Simulation summary

Task: estimate the SCAN result for the lithium zinc phosphide LiZnP in F-43m, No. 216 (under uniaxial strain of +0.75% in the [110] direction) (remark: doubtful).
Answer: electron effective mass m* 0.32 m₀

Q: What does SevenNet-l3i5 (machine-learned potential) give for the iron aluminum oxide Fe₃AlO₆ in R3, No. 146 (ε = +1.6% along [0001], all other strain components zero)?
A: The elastic strain energy is 2.149 meV per atom and the uniaxial stress (tension positive) is 4.327 GPa.

Q: What does PBE+U give for the strontium nickel tin oxide Sr₂NiSn₃O₉ in Fmm2, No. 42?
A: The net magnetic moment μ is 0.13 Bohr magnetons per atom.

Task: estimate the r2SCAN meta-GGA result for cassiterite (SnO₂) (remark: without LO-TO splitting).
Answer: ω_max(Γ) 765 1/cm
Experiment gives SnO2 (P42/mnm) a highest zone-centre phonon of 773 cm⁻¹ (rutile (cassiterite), Raman).

Q: What does DFT (PBEsol) give for GaNaP₂S₇ in C2, No. 5?
A: The electron effective mass m* is 1.40 m₀.

Task: estimate the DFT (PBE) result for Fe3Al3Se4O4 in R3m (on the lattice of Fe3Al3S4O4).
Answer: net magnetic moment μ 0.58 Bohr magnetons per atom

Task: estimate the DFT (PBEsol) result for InGa5P3As3 in Cm (-2.25% biaxial strain in the (001) plane, other dimensions held).
Answer: electron effective mass m* 0.13 m₀

Task: estimate the DFT (PBE) result for CoAgAsCl in R3m, No. 160.
Answer: cell volume per atom 18.2 Å^3/atom

Q: What does WC give for the hafnium titanium nitride HfTiN₂ in P4/mmm, No. 123 (at a pressure of 7.5 GPa)?
A: The DOS within ~0.2 eV of E_F is 0.379 states/eV per atom and the Fermi-surface average of v_F is 7.871 10⁵ m/s.

Q: What does DFT (PBEsol) give for GeSiN₂O in Cc, No. 9 (ε = +2% along [010], all other strain components zero) (remark: doubtful)?
A: The orientationally averaged effective hole mass (harmonic average) is 4.074 m₀.

Task: estimate the DFT (PBEsol) result for AgLaOS in P3m1, No. 156 (at a pressure of 1 GPa).
Answer: lattice constant a 4.121 Å, unit-cell parameter c 5.755 Å, density ρ 5.784 g cm⁻³, mean nearest-neighbour distance 2.386 Å, distance from silver to the closest atom in its first coordination shell 2.392 Å and longest Ag–X distance (X = first-shell neighbor) 2.646 Å
As measured, AgLaOS (P4/nmm) at ambient pressure has a density of 6.3 g/cm³ (directly measured, not from X-ray cell, measured density).

Task: estimate the DFT (PBE) result for the cadmium zinc telluride CdZnTe₂ in Pmn2₁, No. 31.
Answer: computed bandgap energy 0.72 eV